Calculated properties

At the DFT-PBE level, rhombohedral Fe$_{7}$La$_{3}$Pt$_{2}$ in R$\bar{3}$m, #166 shows a ΔH$_{f}$ of -0.15 eV per atom.

According to CHGNet 0.3.0 (machine-learned potential), tetragonal Co$_{4}$Fe$_{5}$Pd in P4/mmm, #123 (-2% biaxial strain in the (001) plane) has an elastic strain energy of 1.220 meV/atom and a mean in-plane stress σ$_{∥}$ (positive = tensile) of -0.978 GPa.

At the DFT-PBE level, tetragonal BiNaO$_{6}$Ru$_{2}$ in P4mm, #99 shows a ΔH$_{f}$ of -1.06 eV per atom.

According to DFT-PBEsol, La2FeScO6 in P4/mmm has a unit cell dimension a of 3.939 Å, a c of 7.748 Å, a volumetric mass density of 6.557 g/cc, a nearest-neighbor distance averaged over all atoms of 2.080 Å, a minimum first-shell distance around Fe of 1.843 Å and a longest Fe–X distance (X = first-shell neighbor) of 1.969 Å.

At the r2SCAN+rVV10 level, monoclinic Al$_{3}$B$_{4}$N$_{7}$ in Cm, #8 (at 8 GPa) shows a longest N–X distance (X = first-shell neighbor) of 1.579 Å and a (V − V$_{0}$)/V$_{0}$ of -13.25 %.

At the DFT-PBEsol level, ZrO2 in Pca21 (-1% biaxial strain in the (001) plane) shows a longest O–X distance (X = first-shell neighbor) of 2.235 Å and an ε$_{⊥}$ (normal to the (001) plane) of 0.690 %.

At the PBE+D3(BJ) level, hexagonal MoSe$_{4}$V in P$\bar{6}$m2, #187 shows a ΔH$_{f}$ of -0.69 eV per atom.

At the PET-OMat-S (machine-learned potential) level, monoclinic C$_{3}$Ta$_{2}$V in C2/m, #12 (C2/m order) shows a ΔH$_{f}$ of -0.55 eV per atom.

At the DFT-PBE level, beta-GaNi (remark: without LO-TO splitting) shows a top zone-centre optical mode of 198 1/cm.

According to DFT-r2SCAN, rock-salt SiC in Fm-3m (remark: without LO-TO splitting) has a top zone-centre optical mode of 393 1/cm. Experimentally, SiC (3-layer polytype, F-43m) has a highest zone-centre phonon of 795 cm⁻¹ (Raman).

At the rSCAN level, orthorhombic Al$_{5}$As$_{3}$P$_{2}$ in Imm2, #44 shows a hole effective mass m$_{h}$* harmonically averaged over directions of 0.406 m₀.

According to DFT-PBEsol, monoclinic Al$_{3}$Ga$_{3}$In$_{2}$N$_{8}$ in Pm, #6 (+1% biaxial strain in the (100) plane) has an electron band mass of 0.17 m₀.